Relaxed structures from a DFT study of Mg on In's site in InN (P63mc)

They can include metastable forms and reference structures, such as a clean host or a free molecule. Learned potentials proposed many of the starting structures, and made any amorphous part.

A periodic cell (In35MgN36, charge -1), relaxed in r2SCAN with forces of up to 0.12 eV/Å left:
72
Lattice="10.6423 0 0 5.3212 9.2165 0 0 0 11.4437" pbc="T T T"
N 10.633 2.048 2.076
N 3.543 2.049 2.152
N 7.083 2.047 2.152
N 5.315 5.121 2.159
N 8.861 5.122 2.15
N 12.41 5.123 2.152
N 7.088 8.192 2.152
N 10.633 8.192 2.151
N 14.18 8.191 2.152
In 1.736 1.044 2.803
In 5.312 1.026 2.839
In 8.89 1.042 2.804
In 3.536 4.096 2.838
In 7.093 4.094 2.837
In 10.635 4.061 2.804
In 5.312 7.174 2.838
In 8.857 7.167 2.837
In 12.409 7.168 2.837
N 1.774 1.032 4.99
N 5.321 1.03 5.016
N 8.869 1.03 4.992
N 3.547 4.102 5.014
N 7.098 4.101 5.014
N 10.643 4.1 4.991
N 5.321 7.176 5.014
N 8.867 7.173 5.014
N 12.416 7.175 5.014
In 3.54 2.05 5.704
In 7.104 2.049 5.703
In 10.643 2.054 5.694
In 5.323 5.127 5.701
In 8.878 5.122 5.704
In 12.408 5.123 5.703
In 7.095 8.211 5.703
In 10.641 8.197 5.707
In 14.19 8.209 5.703
N 3.533 2.045 7.875
N 7.093 2.043 7.875
N 10.633 2.048 7.854
N 5.314 5.122 7.872
N 8.868 5.115 7.876
N 12.402 5.117 7.874
N 7.087 8.203 7.875
N 10.633 8.193 7.879
N 14.18 8.2 7.875
In 1.749 1.035 8.614
In 5.312 1.029 8.571
In 8.874 1.032 8.612
In 3.537 4.096 8.568
In 7.089 4.094 8.568
In 10.635 4.078 8.613
In 5.313 7.173 8.567
In 8.855 7.166 8.572
In 12.41 7.166 8.572
N 5.319 1.036 10.742
N 3.552 4.105 10.736
N 7.092 4.103 10.736
N 5.32 7.172 10.736
N 8.86 7.169 10.741
N 12.42 7.168 10.742
N 1.721 1.065 10.766
N 8.916 1.058 10.765
N 10.646 4.036 10.765
In 3.514 2.047 11.417
In 7.125 2.044 11.417
Mg 10.633 2.051 11.423
In 5.323 5.128 11.428
In 8.895 5.101 11.415
In 12.391 5.1 11.417
In 7.086 8.234 11.417
In 10.64 8.197 11.42
In 14.195 8.23 11.417

A periodic cell (In35MgN36, charge +1), relaxed in r2SCAN with forces of up to 0.71 eV/Å left:
72
Lattice="10.6423 0 0 5.3212 9.2165 0 0 0 11.4437" pbc="T T T"
In 3.369 2.128 0.184
In 6.945 8.315 0.182
N 1.238 1.35 0.44
N 11.082 1.79 1.747
N 7.216 2.015 2.12
N 8.95 5.031 2.12
N 5.387 5.078 2.128
N 12.503 5.104 2.114
N 14.243 8.117 2.111
N 10.691 8.163 2.136
N 3.683 2.029 2.318
N 7.17 8.085 2.323
In 9.023 0.955 2.661
In 10.771 3.99 2.659
In 7.154 4.059 2.83
In 12.453 7.141 2.83
In 5.461 0.975 2.86
In 3.62 4.104 2.868
In 5.347 7.096 2.866
In 8.976 7.072 2.856
In 1.982 0.903 3.009
N 8.935 1.012 4.868
N 10.687 4.048 4.869
N 5.393 0.988 5.021
N 3.586 4.109 5.027
N 7.121 4.085 5.003
N 5.335 7.135 5.024
N 8.938 7.13 5.018
N 12.44 7.159 5.002
N 1.826 0.998 5.182
In 7.161 2.03 5.662
In 3.661 2.073 5.664
In 10.63 2.06 5.658
In 5.354 5.106 5.738
In 8.921 5.079 5.662
In 12.431 5.104 5.664
In 7.135 8.087 5.662
In 10.677 8.176 5.734
In 14.217 8.192 5.663
N 7.052 2.053 7.839
N 8.84 5.148 7.839
N 12.391 5.125 7.836
N 14.172 8.205 7.835
N 3.543 2.078 7.859
N 10.571 2.088 7.873
N 5.293 5.131 7.902
N 7.067 8.171 7.858
N 10.602 8.212 7.903
In 1.742 1.036 8.092
In 7.078 4.101 8.546
In 12.392 7.179 8.536
In 5.285 1.043 8.601
In 8.794 1.014 8.571
In 3.513 4.113 8.58
In 10.61 4.16 8.575
In 5.288 7.182 8.58
In 8.833 7.184 8.603
N 8.725 1.066 10.716
N 3.48 4.107 10.746
N 7.036 4.132 10.712
N 10.542 4.202 10.719
N 5.283 7.229 10.746
N 12.348 7.212 10.704
N 5.115 1.097 10.778
N 8.716 7.315 10.78
Mg 10.273 2.263 11.186
In 6.97 2.084 11.402
In 5.271 5.154 11.407
In 8.778 5.216 11.402
In 12.347 5.16 11.387
In 10.576 8.239 11.416
In 14.126 8.24 11.386

A periodic cell (In35MgN36, charge +1, atomic moments summing to 1.3 μB), relaxed in r2SCAN with forces of up to 0.35 eV/Å left:
72
Lattice="10.6423 0 0 5.3212 9.2165 0 0 0 11.4437" pbc="T T T"
In 7.07 2.058 0.026
In 5.328 5.016 0.043
In 7.003 8.088 0.015
In 14.285 8.112 0.018
In 10.644 8.194 0.02
In 3.68 2.128 0.076
Mg 10.628 2.351 0.155
N 10.633 2.104 2.141
N 3.533 2.045 2.189
N 7.085 2.049 2.174
N 5.312 5.087 2.2
N 8.847 5.154 2.159
N 12.422 5.157 2.162
N 7.07 8.199 2.162
N 10.636 8.204 2.179
N 14.205 8.203 2.165
In 1.721 1.033 2.845
In 8.891 1.041 2.838
In 10.633 4.147 2.849
In 5.32 1.017 2.899
In 3.514 4.112 2.896
In 7.109 4.103 2.885
In 5.313 7.146 2.876
In 8.854 7.19 2.867
In 12.42 7.195 2.871
N 1.765 1.039 5.011
N 8.87 1.04 5.005
N 7.108 4.104 5.049
N 10.641 4.171 5.005
N 5.319 7.166 5.035
N 8.862 7.201 5.031
N 12.425 7.204 5.035
N 5.318 1.053 5.062
N 3.532 4.103 5.057
In 10.636 2.117 5.625
In 3.527 2.056 5.73
In 7.113 2.058 5.729
In 5.322 5.118 5.719
In 8.869 5.158 5.731
In 12.412 5.16 5.732
In 7.083 8.209 5.71
In 10.642 8.207 5.721
In 14.203 8.218 5.716
N 10.623 2.168 7.763
N 3.505 2.039 7.932
N 7.116 2.039 7.925
N 5.313 5.092 7.884
N 8.849 5.162 7.9
N 12.417 5.165 7.902
N 7.062 8.209 7.888
N 10.635 8.21 7.89
N 14.208 8.22 7.896
In 1.664 1.065 8.459
In 8.95 1.071 8.512
In 5.313 1.031 8.564
In 3.525 4.109 8.566
In 7.098 4.106 8.575
In 10.633 4.157 8.595
In 5.311 7.137 8.581
In 8.849 7.21 8.572
In 12.422 7.215 8.572
N 10.002 0.641 10.493
N 0.74 0.675 10.493
N 5.312 1.018 10.741
N 3.503 4.076 10.743
N 7.128 4.064 10.745
N 5.319 6.97 10.74
N 8.841 7.236 10.748
N 12.447 7.241 10.749
N 10.64 4.16 10.755
In 8.867 5.166 11.437
In 12.402 5.176 11.441

A periodic cell (In35MgN36, atomic moments summing to 0.8 μB), relaxed in r2SCAN:
72
Lattice="10.6423 0 0 5.3212 9.2165 0 0 0 11.4437" pbc="T T T"
N 10.634 2.046 2.087
N 8.86 5.122 2.148
N 7.088 8.193 2.15
N 10.635 8.193 2.15
N 3.541 2.049 2.152
N 7.084 2.049 2.15
N 5.315 5.12 2.154
N 12.409 5.123 2.151
N 14.18 8.19 2.151
In 1.734 1.039 2.814
In 5.311 1.024 2.84
In 8.886 1.039 2.813
In 3.536 4.095 2.84
In 7.09 4.094 2.84
In 10.632 4.061 2.811
In 5.313 7.171 2.839
In 8.856 7.166 2.838
In 12.407 7.166 2.842
N 1.772 1.031 4.993
N 5.319 1.03 5.014
N 8.868 1.03 4.996
N 3.546 4.102 5.013
N 7.095 4.101 5.013
N 10.642 4.102 4.994
N 5.321 7.176 5.012
N 8.867 7.175 5.012
N 12.415 7.174 5.016
In 3.539 2.051 5.703
In 7.101 2.051 5.704
In 10.643 2.056 5.696
In 5.321 5.129 5.703
In 8.877 5.124 5.703
In 12.409 5.123 5.704
In 7.096 8.21 5.702
In 10.641 8.2 5.708
In 14.19 8.208 5.704
N 3.534 2.044 7.875
N 7.091 2.044 7.874
N 10.632 2.047 7.858
N 5.314 5.12 7.872
N 8.867 5.115 7.873
N 12.403 5.117 7.874
N 7.087 8.198 7.875
N 10.634 8.192 7.879
N 14.181 8.198 7.874
In 1.751 1.029 8.606
In 5.312 1.026 8.571
In 8.87 1.029 8.606
In 3.537 4.094 8.566
In 7.089 4.094 8.565
In 10.633 4.08 8.608
In 5.312 7.17 8.566
In 8.856 7.164 8.57
In 12.41 7.165 8.572
N 5.319 1.036 10.741
N 3.55 4.105 10.735
N 7.094 4.103 10.735
N 5.32 7.174 10.735
N 8.862 7.17 10.74
N 12.421 7.169 10.742
N 1.731 1.061 10.755
N 8.909 1.054 10.758
N 10.646 4.046 10.758
In 7.126 2.048 11.42
In 3.52 2.051 11.422
Mg 10.637 2.057 11.424
In 5.325 5.129 11.427
In 8.896 5.105 11.417
In 12.394 5.104 11.42
In 7.09 8.233 11.418
In 10.644 8.2 11.421
In 14.198 8.23 11.42

A periodic cell (In69MgN70, charge -1), relaxed in r2SCAN:
140
Lattice="10.6423 6.1444 -5.7219 3.5474 12.2887 5.7219 12.4161 -3.0722 5.7219" pbc="T T T"
N 8.868 5.12 -3.562
N 12.417 5.118 -3.564
N 10.641 8.193 -3.625
In 7.098 4.1 -2.876
In 10.642 4.098 -2.879
In 8.898 7.187 -2.904
In 12.385 7.185 -2.907
N 1.724 1.054 -0.677
N 7.095 4.096 -0.703
N 10.643 4.093 -0.704
N 14.193 4.095 -0.702
N 17.746 4.101 -0.698
N 8.868 7.169 -0.715
N 12.415 7.167 -0.717
N 15.963 7.167 -0.705
N 10.64 10.241 -0.717
N 14.188 10.24 -0.707
N 12.414 13.314 -0.705
In 3.508 2.038 -0.021
In 7.09 2.047 -0.014
In 10.645 2.046 -0.007
In 14.188 2.047 -0.006
In 5.318 5.119 -0.014
In 8.869 5.124 -0.02
In 12.417 5.124 -0.02
In 15.97 5.118 -0.012
In 19.552 5.111 -0.018
In 7.098 8.192 -0.02
In 10.642 8.193 -0.026
In 14.185 8.189 -0.023
In 17.741 8.188 -0.015
In 8.872 11.264 -0.019
In 12.41 11.264 -0.023
In 15.962 11.264 -0.02
In 14.187 14.343 -0.016
N 5.323 -1.026 2.158
N 3.548 2.048 2.158
N 7.095 2.047 2.157
N 10.648 2.042 2.161
N 14.182 2.042 2.162
N 17.735 2.048 2.159
N 1.773 5.123 2.158
N 5.322 5.122 2.158
N 8.871 5.12 2.155
N 12.416 5.12 2.155
N 15.96 5.12 2.16
N 19.508 5.122 2.16
N 7.095 8.196 2.155
N 10.642 8.193 2.152
N 14.188 8.192 2.151
N 17.733 8.193 2.156
N 21.282 8.197 2.158
N 8.867 11.266 2.155
N 12.414 11.264 2.152
N 15.962 11.265 2.151
N 19.51 11.267 2.156
N 10.639 14.336 2.16
N 14.188 14.334 2.156
N 17.737 14.337 2.156
In 5.316 1.025 2.844
In 3.544 4.095 2.84
In 7.096 4.096 2.844
In 10.644 4.09 2.849
In 17.741 4.098 2.846
In 23.056 7.135 2.815
In 5.321 7.171 2.844
In 8.869 7.169 2.844
In 12.415 7.168 2.845
In 15.961 7.169 2.848
In 19.512 7.169 2.843
In 7.09 10.246 2.849
In 10.64 10.241 2.845
In 14.188 10.24 2.842
In 17.736 10.241 2.845
In 21.285 10.239 2.847
In 12.414 13.312 2.848
In 15.963 13.313 2.845
In 17.735 16.388 2.847
In 8.87 1.022 2.851
In 12.415 1.007 2.896
In 15.961 1.023 2.852
In 14.187 4.09 2.851
In 8.861 13.315 2.851
In 19.51 13.313 2.851
N 10.694 -2.018 5.046
N 8.868 1.025 5.02
N 12.416 0.966 5.046
N 15.966 1.026 5.021
N 7.095 4.096 5.016
N 10.643 4.088 5.02
N 14.189 4.088 5.022
N 17.737 4.097 5.019
N 5.32 7.169 5.016
N 8.867 7.168 5.017
N 12.416 7.168 5.018
N 15.962 7.17 5.02
N 19.509 7.171 5.018
N 3.547 10.24 5.02
N 7.088 10.245 5.02
N 10.642 10.241 5.018
N 14.189 10.24 5.01
N 17.738 10.242 5.012
N 21.285 10.244 5.02
N 8.861 13.317 5.022
N 12.416 13.311 5.02
N 15.964 13.313 5.013
N 19.512 13.314 5.021
N 23.067 13.319 5.024
Mg 12.416 -1.022 5.715
In 10.671 2.019 5.701
In 14.161 2.019 5.701
In 8.872 5.116 5.706
In 12.416 5.116 5.708
In 15.959 5.118 5.708
In 7.092 8.199 5.706
In 10.641 8.192 5.71
In 14.188 8.197 5.716
In 17.736 8.197 5.715
In 5.31 11.305 5.701
In 8.864 11.268 5.707
In 12.418 11.262 5.716
In 15.963 11.265 5.71
In 19.508 11.264 5.716
In 23.059 11.272 5.71
In 21.289 14.34 5.709
In 24.844 14.378 5.703
N 12.414 5.125 7.88
N 15.962 5.123 7.879
N 10.642 8.193 7.882
N 14.19 8.202 7.884
N 17.734 8.201 7.883
N 12.424 11.261 7.883
N 15.963 11.265 7.865
N 19.502 11.263 7.884
In 14.187 4.093 8.566
In 12.42 7.173 8.575
In 15.962 7.172 8.573
In 10.647 10.244 8.575
In 17.721 10.25 8.617
In 14.204 10.25 8.619

A periodic cell (In35MgN36, charge -1), relaxed in HSE06 with forces of up to 0.10 eV/Å left:
72
Lattice="10.6423 0 0 5.3212 9.2165 0 0 0 11.4437" pbc="T T T"
N 10.634 2.048 2.098
N 3.542 2.049 2.152
N 7.085 2.048 2.152
N 5.315 5.121 2.155
N 8.861 5.122 2.152
N 12.41 5.122 2.152
N 7.089 8.191 2.152
N 10.635 8.193 2.151
N 14.181 8.191 2.152
In 1.738 1.042 2.808
In 5.313 1.027 2.836
In 8.889 1.04 2.81
In 3.538 4.095 2.836
In 7.091 4.095 2.837
In 10.635 4.064 2.809
In 5.314 7.174 2.837
In 8.858 7.167 2.836
In 12.41 7.167 2.836
N 1.772 1.031 4.997
N 5.32 1.03 5.013
N 8.868 1.03 4.998
N 3.546 4.102 5.013
N 7.095 4.101 5.013
N 10.642 4.101 4.997
N 5.32 7.176 5.013
N 8.867 7.173 5.014
N 12.415 7.173 5.013
In 7.101 2.05 5.703
In 3.539 2.051 5.703
In 10.641 2.055 5.7
In 5.321 5.127 5.701
In 8.876 5.122 5.704
In 12.408 5.122 5.703
In 7.095 8.208 5.703
In 10.641 8.199 5.705
In 14.188 8.207 5.703
N 3.536 2.046 7.873
N 7.091 2.045 7.874
N 10.634 2.047 7.86
N 5.315 5.121 7.871
N 8.867 5.118 7.875
N 12.404 5.118 7.874
N 7.087 8.199 7.874
N 10.635 8.192 7.875
N 14.181 8.198 7.874
In 1.754 1.033 8.61
In 5.312 1.027 8.571
In 8.872 1.031 8.609
In 3.538 4.096 8.567
In 7.09 4.095 8.567
In 10.635 4.081 8.61
In 5.313 7.172 8.567
In 8.857 7.168 8.573
In 12.41 7.167 8.572
N 5.318 1.036 10.74
N 3.55 4.104 10.735
N 7.092 4.102 10.735
N 5.32 7.173 10.735
N 8.862 7.17 10.741
N 12.419 7.169 10.741
N 1.732 1.056 10.758
N 8.905 1.052 10.758
N 10.644 4.053 10.759
In 3.514 2.045 11.416
In 7.124 2.043 11.417
Mg 10.636 2.052 11.429
In 5.322 5.128 11.424
In 8.893 5.104 11.416
In 12.391 5.102 11.416
In 7.087 8.232 11.417
In 10.64 8.198 11.419
In 14.194 8.23 11.417

A periodic cell (In35MgN36, net moment 1 μB), relaxed in HSE06 with forces of up to 0.22 eV/Å left:
72
Lattice="10.6423 0 0 5.3212 9.2165 0 0 0 11.4437" pbc="T T T"
N 10.633 2.047 2.088
N 8.861 5.123 2.15
N 3.543 2.05 2.151
N 7.085 2.05 2.15
N 5.314 5.121 2.155
N 12.411 5.122 2.151
N 7.09 8.191 2.151
N 10.636 8.194 2.15
N 14.182 8.19 2.151
In 1.735 1.039 2.812
In 5.311 1.024 2.842
In 8.886 1.038 2.814
In 3.536 4.094 2.843
In 7.09 4.095 2.842
In 10.632 4.062 2.812
In 5.313 7.172 2.842
In 8.858 7.167 2.841
In 12.408 7.166 2.842
N 1.771 1.03 4.995
N 5.32 1.03 5.015
N 8.868 1.029 4.996
N 3.545 4.101 5.016
N 7.096 4.101 5.014
N 10.641 4.099 4.995
N 5.32 7.175 5.014
N 8.867 7.173 5.014
N 12.415 7.173 5.014
In 3.539 2.05 5.702
In 7.102 2.051 5.702
In 10.642 2.054 5.698
In 5.322 5.127 5.7
In 8.877 5.123 5.703
In 12.407 5.122 5.702
In 7.095 8.207 5.702
In 10.641 8.198 5.704
In 14.19 8.207 5.702
N 3.535 2.046 7.875
N 7.091 2.045 7.875
N 10.634 2.048 7.858
N 5.313 5.121 7.871
N 8.867 5.117 7.876
N 12.404 5.118 7.875
N 7.088 8.2 7.875
N 10.634 8.193 7.877
N 14.181 8.198 7.875
In 1.751 1.032 8.605
In 5.312 1.026 8.566
In 8.872 1.031 8.603
In 3.537 4.096 8.563
In 7.088 4.095 8.563
In 10.634 4.08 8.605
In 5.313 7.171 8.562
In 8.857 7.167 8.566
In 12.409 7.167 8.566
N 5.319 1.034 10.737
N 3.549 4.104 10.733
N 7.091 4.103 10.733
N 5.32 7.172 10.733
N 8.863 7.171 10.738
N 12.419 7.17 10.738
N 1.73 1.058 10.758
N 8.905 1.052 10.758
N 10.644 4.05 10.758
In 3.519 2.05 11.421
In 7.124 2.05 11.422
Mg 10.642 2.056 11.431
In 5.324 5.129 11.429
In 8.893 5.106 11.42
In 12.396 5.105 11.422
In 7.089 8.231 11.421
In 10.642 8.199 11.424
In 14.199 8.227 11.422

A periodic cell (In35MgN36, charge +1), relaxed in HSE06 with forces of up to 0.45 eV/Å left:
72
Lattice="10.6423 0 0 5.3212 9.2165 0 0 0 11.4437" pbc="T T T"
In 3.376 2.132 0.194
In 6.946 8.306 0.193
N 1.25 1.341 0.453
N 11.082 1.788 1.759
N 7.215 2.018 2.115
N 8.95 5.03 2.115
N 5.382 5.081 2.133
N 12.501 5.107 2.113
N 14.241 8.119 2.111
N 10.687 8.165 2.141
N 3.683 2.033 2.322
N 7.168 8.082 2.326
In 9.006 0.947 2.672
In 10.772 4.007 2.668
In 7.153 4.06 2.828
In 12.451 7.144 2.829
In 5.46 0.98 2.86
In 3.616 4.106 2.872
In 5.344 7.098 2.871
In 8.971 7.069 2.856
In 1.981 0.903 2.992
N 8.933 1.013 4.874
N 10.686 4.052 4.873
N 5.392 0.991 5.021
N 3.584 4.111 5.029
N 7.123 4.084 4.999
N 5.331 7.136 5.028
N 8.936 7.129 5.018
N 12.44 7.159 5.001
N 1.826 0.997 5.162
In 10.63 2.061 5.646
In 7.158 2.032 5.667
In 3.658 2.073 5.66
In 5.356 5.105 5.737
In 8.918 5.08 5.666
In 12.431 5.106 5.671
In 7.134 8.09 5.658
In 10.677 8.177 5.734
In 14.213 8.193 5.671
N 7.051 2.053 7.842
N 8.839 5.149 7.841
N 12.394 5.128 7.841
N 14.171 8.203 7.841
N 3.541 2.078 7.855
N 10.575 2.086 7.861
N 5.295 5.131 7.901
N 7.066 8.173 7.854
N 10.603 8.211 7.902
In 1.74 1.038 8.057
In 7.079 4.101 8.548
In 12.39 7.181 8.545
In 5.283 1.041 8.6
In 8.796 1.016 8.564
In 3.514 4.114 8.582
In 10.61 4.159 8.566
In 5.287 7.182 8.584
In 8.833 7.187 8.602
N 8.727 1.062 10.705
N 3.482 4.104 10.749
N 7.04 4.131 10.715
N 10.546 4.204 10.707
N 12.35 7.212 10.711
N 5.114 1.093 10.778
N 5.288 7.228 10.751
N 8.716 7.316 10.779
Mg 10.286 2.256 11.193
In 6.976 2.078 11.395
In 5.274 5.152 11.41
In 8.788 5.213 11.395
In 12.348 5.156 11.384
In 10.575 8.237 11.419
In 14.13 8.24 11.383

A periodic cell (In35MgN36, charge -1), relaxed in DD-RSH-CAM:
72
Lattice="10.6423 0 0 5.3212 9.2165 0 0 0 11.4437" pbc="T T T"
N 10.633 2.048 2.095
N 3.542 2.048 2.152
N 7.085 2.048 2.153
N 5.315 5.121 2.155
N 8.86 5.122 2.152
N 12.41 5.122 2.153
N 7.089 8.191 2.152
N 10.634 8.193 2.151
N 14.18 8.19 2.152
In 1.738 1.041 2.807
In 5.313 1.027 2.836
In 8.889 1.04 2.809
In 3.538 4.095 2.836
In 7.091 4.095 2.836
In 10.635 4.064 2.808
In 5.314 7.173 2.836
In 8.858 7.167 2.836
In 12.41 7.167 2.836
N 1.772 1.031 4.996
N 5.32 1.03 5.014
N 8.869 1.03 4.997
N 3.546 4.102 5.013
N 7.096 4.101 5.013
N 10.642 4.101 4.996
N 5.32 7.176 5.013
N 8.867 7.173 5.014
N 12.415 7.173 5.014
In 7.101 2.05 5.703
In 3.539 2.051 5.703
In 10.642 2.055 5.699
In 5.321 5.127 5.7
In 8.876 5.122 5.704
In 12.408 5.122 5.703
In 7.095 8.208 5.702
In 10.642 8.199 5.704
In 14.188 8.207 5.703
N 3.535 2.046 7.874
N 7.091 2.045 7.875
N 10.634 2.047 7.86
N 5.315 5.121 7.871
N 8.867 5.118 7.876
N 12.404 5.118 7.875
N 7.087 8.199 7.874
N 10.634 8.192 7.876
N 14.181 8.198 7.875
In 1.753 1.033 8.611
In 5.312 1.027 8.571
In 8.872 1.031 8.609
In 3.538 4.096 8.566
In 7.09 4.095 8.567
In 10.635 4.08 8.611
In 5.313 7.172 8.567
In 8.857 7.167 8.572
In 12.41 7.167 8.572
N 5.319 1.036 10.741
N 3.55 4.104 10.735
N 7.093 4.103 10.735
N 5.32 7.173 10.735
N 8.862 7.17 10.742
N 12.42 7.169 10.742
N 1.729 1.059 10.76
N 8.909 1.054 10.76
N 10.644 4.049 10.761
In 3.513 2.046 11.416
In 7.124 2.044 11.417
Mg 10.636 2.052 11.429
In 5.322 5.128 11.424
In 8.893 5.103 11.416
In 12.391 5.102 11.416
In 7.087 8.233 11.416
In 10.64 8.198 11.419
In 14.195 8.23 11.417

A periodic cell (In35MgN36, net moment 1 μB), relaxed in DD-RSH-CAM with forces of up to 0.22 eV/Å left:
72
Lattice="10.6423 0 0 5.3212 9.2165 0 0 0 11.4437" pbc="T T T"
N 10.633 2.048 2.085
N 8.86 5.123 2.15
N 3.543 2.05 2.15
N 7.085 2.05 2.15
N 5.314 5.121 2.155
N 12.411 5.122 2.151
N 7.09 8.191 2.151
N 10.636 8.194 2.15
N 14.182 8.19 2.151
In 1.735 1.038 2.812
In 5.312 1.024 2.843
In 8.886 1.038 2.814
In 3.536 4.095 2.844
In 7.09 4.095 2.842
In 10.632 4.062 2.812
In 5.313 7.172 2.842
In 8.858 7.167 2.841
In 12.408 7.166 2.842
N 1.771 1.03 4.995
N 5.32 1.03 5.016
N 8.868 1.029 4.996
N 3.545 4.101 5.016
N 7.096 4.101 5.015
N 10.641 4.099 4.995
N 5.32 7.176 5.015
N 8.867 7.174 5.015
N 12.416 7.174 5.015
In 3.539 2.05 5.701
In 7.102 2.051 5.702
In 10.642 2.054 5.697
In 5.322 5.127 5.699
In 8.877 5.123 5.702
In 12.407 5.122 5.702
In 7.095 8.207 5.702
In 10.641 8.198 5.704
In 14.19 8.207 5.702
N 3.534 2.045 7.876
N 7.091 2.044 7.876
N 10.633 2.047 7.858
N 5.313 5.12 7.872
N 8.867 5.116 7.877
N 12.403 5.117 7.876
N 7.087 8.2 7.876
N 10.634 8.193 7.877
N 14.181 8.198 7.876
In 1.75 1.032 8.604
In 5.312 1.026 8.563
In 8.873 1.031 8.601
In 3.537 4.096 8.562
In 7.088 4.095 8.561
In 10.634 4.079 8.604
In 5.313 7.171 8.561
In 8.857 7.167 8.564
In 12.409 7.167 8.564
N 5.319 1.034 10.737
N 3.549 4.104 10.733
N 7.091 4.103 10.732
N 5.32 7.172 10.732
N 8.863 7.171 10.737
N 12.419 7.171 10.737
N 1.727 1.059 10.759
N 8.908 1.054 10.759
N 10.643 4.047 10.759
In 3.519 2.05 11.422
In 7.124 2.051 11.423
Mg 10.642 2.057 11.433
In 5.324 5.13 11.43
In 8.893 5.107 11.421
In 12.396 5.105 11.422
In 7.089 8.231 11.421
In 10.643 8.199 11.424
In 14.201 8.227 11.423

A periodic cell (In35MgN36, charge +1), relaxed in DD-RSH-CAM with forces of up to 0.44 eV/Å left:
72
Lattice="10.6423 0 0 5.3212 9.2165 0 0 0 11.4437" pbc="T T T"
In 3.385 2.133 0.194
In 6.949 8.295 0.194
N 1.264 1.331 0.468
N 11.073 1.793 1.768
N 7.212 2.017 2.115
N 8.948 5.032 2.115
N 5.38 5.082 2.135
N 12.495 5.106 2.111
N 14.237 8.122 2.108
N 10.683 8.166 2.143
N 3.68 2.037 2.323
N 7.163 8.081 2.328
In 8.993 0.944 2.685
In 10.766 4.019 2.682
In 7.153 4.059 2.826
In 12.449 7.144 2.824
In 5.455 0.982 2.858
In 3.612 4.109 2.873
In 5.338 7.099 2.871
In 8.967 7.071 2.855
In 1.97 0.91 2.978
N 8.924 1.01 4.881
N 10.684 4.062 4.882
N 5.394 0.992 5.019
N 3.583 4.117 5.028
N 7.123 4.085 5
N 5.327 7.136 5.026
N 8.936 7.128 5.017
N 12.44 7.16 4.997
N 1.825 0.999 5.162
In 3.659 2.076 5.65
In 10.623 2.065 5.633
In 7.131 8.087 5.647
In 7.152 2.036 5.674
In 5.355 5.106 5.737
In 8.912 5.084 5.673
In 12.432 5.112 5.677
In 10.676 8.178 5.73
In 14.21 8.19 5.677
N 3.543 2.077 7.845
N 7.051 2.053 7.849
N 10.574 2.086 7.847
N 8.838 5.149 7.848
N 12.394 5.129 7.847
N 7.067 8.172 7.844
N 14.17 8.201 7.847
N 5.295 5.131 7.902
N 10.603 8.211 7.899
In 1.74 1.039 8.041
In 12.388 7.182 8.548
In 5.279 1.04 8.599
In 8.801 1.018 8.562
In 3.514 4.11 8.58
In 7.077 4.102 8.552
In 10.611 4.153 8.564
In 5.291 7.184 8.581
In 8.831 7.191 8.601
N 8.742 1.063 10.701
N 3.486 4.102 10.749
N 7.042 4.13 10.719
N 10.551 4.193 10.703
N 5.291 7.226 10.749
N 12.353 7.21 10.715
N 5.125 1.092 10.779
N 8.723 7.309 10.78
Mg 10.307 2.245 11.209
In 6.99 2.075 11.392
In 5.277 5.15 11.411
In 8.796 5.204 11.392
In 12.35 5.151 11.38
In 10.576 8.237 11.419
In 14.135 8.241 11.379
